Computed values

When a neutral tin-site vacancy (10-fold site) in Zr2PtNiSn2 in R3m (24 atoms/cell) is calculated with GGA-PBE, the calculated energy gap between occupied and unoccupied states is 0.000 eV.

When the (10-10) surface of hexagonal InGaO3 (5.8 Å thick layer) is calculated with GGA-PBE, the electron affinity (EA) is 4.83 eV.

We ran GGA-PBEsol on Li2Sc2Te3Se in R3m and found that its hole effective mass (harmonic mean over directions) is 1.057 m_0.

We ran GGA-PBEsol on the (010) surface of SnGe2C3 in Imm2 (hydrogen-terminated film, 20.0 Å thick) and found that its ionization potential (IP) is 4.22 eV.

We ran rev-vdW-DF2 on a two-dimensional crystal of CdI2-type cobalt dioxide (2 ML) and found that its density of states within about 0.2 eV of the Fermi energy is 0.842 states/eV per atom, its degree of spin polarisation around E_F is -56.18 % and its maximum local spin moment is 0.634 μ_B.

We ran GGA-PBEsol on a neutral interstitial hydrogen atom in Hf2TiC3 in I4/mmm (30-atom supercell, elemental reference states) and found that its E_f is 0.53 eV.

We ran GGA-PBE on the (101) surface of dinickel boride (Ni2B) in I4/mcm (8.1 Å thick layer) and found that its average distance from each atom to its closest neighbor is 2.049 angstrom, its slab thickness between the outermost nuclei is 6.835 angstrom and its shortest interatomic distance is 1.992 angstrom.

We ran GGA-PBEsol on arsenic at the silicon position (next to 6 Pt and 2 Si) in Pt8Ge3Si5 in Cm (20% As substitution) and found that its density of states within about 0.4 eV of the Fermi energy is 0.305 states/eV per atom.

We ran WC on Pb3HfZrTiO9 in Cm and found that its hole effective mass (harmonic mean over directions) is 0.740 m_0.

When Ge3Sn3N8 in Pm is calculated with GGA-PBE, the electron effective mass m* is 0.14 m_0.

We ran PET-MAD-S 1.6 (machine-learned potential) on Ga2PN in P-4m2 and found that its energy of mixing ΔE_mix (reference states: GaP and GaN, both in space group F-43m) is 247.0 meV per atom.

When a neutral molybdenum-on-tellurium antisite (next to 3 Mo) in TaMoTe4 in P-6m2 (24 atoms/cell) is calculated with rev-vdW-DF2, the density of states within about 0.4 eV of the Fermi energy is 0.628 states/eV per atom.

When the (11-20) surface of ScNbC2 in R-3m (4.8 Å thick layer) is calculated with GGA-PBEsol, the work function Φ is 3.84 eV.

We ran LDA on a two-dimensional crystal of Ge2SSe in P21/m (1 monolayer) and found that its electron affinity (EA) is 3.69 eV.

We ran GGA-PBEsol on r-boron nitride and found that its calculated VBM–CBM gap is 3.99 eV. As measured, it has an optical gap of 5.95 eV (3-layer polytype, 8 K, micro-photoluminescence).

When the (101) surface of SrFe2As2 in I4/mmm (3.7 Å film) is calculated with GGA-PBE (remark: doubtful: it includes the strain energy of another functional's geometry), the surface energy per unit area is 1.09 J/m2.

We ran HSE06@PBE on the (11-20) surface of Cd2SeTe in P3m1 (6.8 Å thick layer) and found that its calculated VBM–CBM gap is 2.32 eV.

When Mg2CdHg3S6 in Cm is calculated with SCAN (remark: doubtful: it includes the strain energy of another functional's geometry), the enthalpy of formation is -0.76 eV per atom.

We ran GW (G0W0@PBE) on AlBP2 in P-4m2 and found that its calculated VBM–CBM gap is 1.45 eV.

We ran GGA-PBEsol on Ta substituting for Ti in Ti3MnO8 in P63mc (1 in 6) and found that its calculated largest E_g near the Fermi energy is 0.939 eV and its calculated energy gap between occupied and unoccupied states is 0.594 eV.

When KAlTe2 in I4/mcm is calculated with r²SCAN, the calculated VBM–CBM gap is 2.15 eV.

We ran GGA-PBE on nitrogen at the oxygen position in delafossite PdCoO2 in R-3m (12.5% N substitution) and found that its density of states within about 0.4 eV of the Fermi energy is 0.495 states/eV per atom.

We ran GGA-PBEsol on a (10-10) film of Ta2C (about 8 Å thick, with Ti for the outermost Ta) and found that its calculated VBM–CBM gap is 0.00 eV.

When the (10-10) surface of TaW2N3 in P-62m (12.9 Å film) is calculated with PET-OMat-S (machine-learned potential), the surface energy per unit area is 1.82 J/m2.

When the (101) surface of CaCo2As2 in I4/mmm (3.7 Å thick layer) is calculated with GGA-PBEsol, the surface energy per unit area is 1.19 J/m2.

When Na4Pd3AuPb4 in C222 is calculated with GGA-PBEsol, the calculated VBM–CBM gap is 0.00 eV.

We ran GGA-PBEsol on a two-dimensional crystal of GeCrTe3 and found that its electron affinity (EA) is 4.69 eV.

When the (001) surface of TaW6 in C2/m (21.1 Å thick layer) is calculated with GGA-PBE, the density of states within about 0.2 eV of the Fermi energy is 0.495 states/eV per atom.

We ran PBEsol+D3 on the (11-20) surface of KO3Br in R3m (14.8 Å film) and found that its electron affinity (EA) is 2.49 eV.

We ran r²SCAN on palladium at the platinum position (11-fold site) in diplatinum silicide (Pt2Si) in P31m (1 out of 18) (remark: doubtful: it includes the strain energy of another functional's geometry) and found that its energy of substitution is -0.37 eV.

We ran LAK on Pb substituting for In (site 2 of 3) in In3Al2AsSb4 in Cm (1 in 9) (remark: doubtful: it includes the strain energy of another functional's geometry) and found that its energy of substitution is 1.15 eV.

We ran MACE-MPA-0+D3(BJ) (machine-learned potential) on Br substituting for S (site 1 of 2) in Al2SeS in R3m (1 in 8) and found that its energy of substitution is 0.53 eV.